crystal & space group & system & theory & calculated band gap [eV] & experiment \\
\hline
LiSnN & P63mc & in the LiGeN lattice & r²SCANh & 1.0 & - \\
Ni3Sn-type MoRh3 & - & - & rSCAN & 0.0 & - \\
cubic CdS & F-43m & ε_[001] = +1%, uniaxial & DFT (LDA) & 0.8 & unstrained CdS (sphalerite, F-43m): band gap 2.4 eV \\
GeSi3C4 & P-4m2 & ε_[001] = +3%, uniaxial & hybrid DFT (HSE06) & 2.1 & - \\
PdCuSc2 & Fm-3m & - & DFT (r2SCAN) & 0.0 & - \\
3C-SiC & - & - & DFT (LDA) & 1.3 & band gap 2.36 eV (3C, approximate) \\
NaK3ZrSe4 & P-43m & - & DFT (PBEsol) & 1.9 & - \\
CaZrSb & P4/nmm & - & HSE12s & 0.0 & - \\
Cu2SiSTeSe & P21 & - & hybrid DFT (HSE06) & 1.5 & - \\
Ag2CdSe4 & I41/a & at 8 GPa & rMS-RPBEl & 0.3 & - \\
rhombohedral LaGaO3 & - & - & hybrid DFT (HSE06) & 5.5 & LaGaO3 (orthorhombic perovskite, Pnma): band gap 4.4 eV \\
LaC2 & I4/mmm & in the EuC2 lattice & PBEsol+SOC & 0.0 & unstrained LaC2 (I4/mmm): band gap 0 eV (a metal, no gap) \\
K2InGaH4 & Amm2 & - & PBEsol0 & 2.4 & - \\
HfVAl6 & P4/mmm & - & hybrid DFT (HSE06) & 0.0 & - \\
Sc3AlN4 & I4/mmm & (001)-plane biaxial strain: -1% & GLLB-SC & 1.8 & - \\
Mg2HgZn3S6 & P3m1 & - & GW (G0W0@r²SCAN) & 2.2 & - \\